Calculated properties

ScInN2 in P4/nmm
functional: PET-OMat-S (machine-learned potential)
remark: without LO-TO splitting
top zone-centre optical mode: 572 cm⁻¹

TiZr2Pt in Ama2, at the lattice parameters of TiNb2Pt
functional: r2SCAN
density of states N(E) averaged over approximately E_F ± 0.2 eV: 0.976 states/eV per atom

La2Ir2Ni in Immm, (001) biaxial strain, ε_∥ = +4.5%, ε_⊥ = 0
functional: r2SCAN+rVV10
density of states N(E) averaged over approximately E_F ± 0.2 eV: 0.509 states/eV per atom
elastic strain energy: 69.08 meV/atom
average of the two in-plane principal stresses (tension taken as positive): 10.45 GPa

Sr2MgCd3In2Sn2 in C2
functional: PET-OMAD-S (machine-learned potential)
cell volume per atom: 26.8 Å^3/atom

Li2TlP in Fm-3m
functional: r2SCAN+D3(BJ)
cell volume per atom: 17.4 Å^3/atom

InGaAlSb3 in Pmm2
functional: PET-OMat-S (machine-learned potential)
modulus of rigidity (Hill average): 23.63 GPa
isotropic Young's modulus in the Voigt–Reuss–Hill (VRH) scheme: 59.93 GPa
ν_H: 0.268
theoretical Vickers hardness (H_v, empirical model): 3.568 GPa
speed of sound (longitudinal, polycrystalline): 3.875 km/s
polycrystalline transverse sound velocity: 2.182 km/s

Nb4Co3Ir in I4/mmm
functional: r2SCAN
remark: without LO-TO splitting
top zone-centre optical mode: 273 cm⁻¹

SiSe2 in Ibam, at 8 GPa
functional: HSE06+D3
calculated minimum direct energy gap: 2.484 eV

Li4Sr3SnGeN6 in Cm
functional: r2SCAN
E_form: -0.64 eV atom⁻¹

Ti3Cu2Pd in P4/mmm
functional: r2SCAN
E_form: -0.19 eV atom⁻¹

Ta2NbSi in Ama2, (010) plane strained biaxially by +1%
functional: r2SCAN
cell volume per atom: 16.7 Å^3/atom

LaNiCuSi2 in I-4m2
functional: r2SCAN
ρλ figure of merit for c-axis transport: 9.578 10⁻¹⁶ Ω m²

Co2FeCu7 in Pm
functional: AM05
density of states N(E) averaged over approximately E_F ± 0.4 eV: 0.642 states/eV per atom
spin polarization around the Fermi energy: -45.04 %
largest local magnetic moment (spin contribution): 2.454 Bohr magnetons

Rb2LuInI6 in Fm-3m
functional: LDA (VWN)
electron band mass: 0.32 mₑ

Zr4PdAu in Cmmm
functional: SevenNet-l3i5 (machine-learned potential)
modulus of rigidity (Hill average): 23.62 GPa
isotropic Young's modulus in the Voigt–Reuss–Hill (VRH) scheme: 66.26 GPa
ν_H: 0.403
speed of sound (longitudinal, polycrystalline): 4.052 km/s
polycrystalline transverse sound velocity: 1.635 km/s
θ_D^el: 200.0 K

LuAs2P in Pm
functional: PET-OMat-S (machine-learned potential)
E_form: -0.69 eV atom⁻¹

SrMg2Zn2Ga2 in R-3m
functional: OFR2
calculated electronic band gap: 0.00 eV

SrPtCuZn in R3m, uniaxial ε_[1-100] = +2.4%, ε_⊥ = 0
functional: r2SCAN
remark: without LO-TO splitting
top zone-centre optical mode: 213 cm⁻¹

Mg2PbGePAs3 in P1
functional: HSE06
lowest Γ-point phonon frequency excluding acoustic modes (imaginary reported as negative): 64.41 cm⁻¹

In2Al3P5 in Imm2
functional: PBEsol
speed of sound (longitudinal, polycrystalline): 6.154 km/s
polycrystalline transverse sound velocity: 3.383 km/s
θ_D^el: 399.2 K

La2AgF8 in C2/m
functional: HSE12
calculated electronic band gap: 0.00 eV

CoAl3 in P4/mmm
functional: BEEF-vdW
C13: 69.59 GPa
C33: 149.6 GPa
C44: 9.35 GPa
ν_H: 0.373

YNi2Al in P4/mmm, at the lattice parameters of ScNi2Al
functional: r2SCAN
resistivity–mean free path product in the basal plane: 8.984 10⁻¹⁶ Ω m²
ρλ figure of merit for c-axis transport: 7.325 10⁻¹⁶ Ω m²

Ga2NAs in P3m1, (0001) plane strained biaxially by +1%
functional: PBEsol
ρ(300 K): 45.8 micro-ohm cm

Mg3SnTe4 in I-42m
functional: B1WC
calculated electronic band gap: 1.56 eV

W3Ir5 in Amm2, at the lattice parameters of V3Ir5
functional: MACE-MPA-0 (machine-learned potential)
remark: without LO-TO splitting
top zone-centre optical mode: 214 cm⁻¹

Ta2CoAl3 in R-3m
functional: WC
density of states N(E) averaged over approximately E_F ± 0.2 eV: 0.792 states/eV per atom
modulus of rigidity (Hill average): 119.1 GPa
isotropic Young's modulus in the Voigt–Reuss–Hill (VRH) scheme: 294.5 GPa
C11: 335.4 GPa
C12: 97.87 GPa
C13: 113.5 GPa

LaPt2Ge2 in I4/mmm, at the lattice parameters of LaNi2Ge2
functional: AM05
calculated electronic band gap: 0.00 eV
observed: unstrained LaPt2Ge2 (P21/c): band gap = 0 eV (a metal, no gap)

Zr3S4Se2 in Cm
functional: r2SCAN+rVV10
mean nearest-neighbour (NN) distance of sulfur for a coordination number of 3: 2.565 Å

ilmenite-type MgGeO3
functional: rigid-ion Morse (force field)
remark: without LO-TO splitting
top zone-centre optical mode: 864 cm⁻¹
observed: highest zone-centre phonon = 722 cm⁻¹ (powder, Raman and infrared spectroscopy)

PbGe4 in R3m
functional: r2SCAN
remark: doubtful; metallic, and in good metals electrons carry most of the heat; the lattice part leaves out scattering by electrons, so may be too high
mean κ_lat (T = 300 K): 9.415 W/(m K)
lattice contribution to the c-axis thermal conductivity at 300 K: 4.026 W/(m K)
directionally averaged lattice thermal conductivity at 300 K without isotope scattering: 10.04 W/(m K)

TiAuZnAl in Pmmm
functional: r2SCAN
remark: without LO-TO splitting
top zone-centre optical mode: 337 cm⁻¹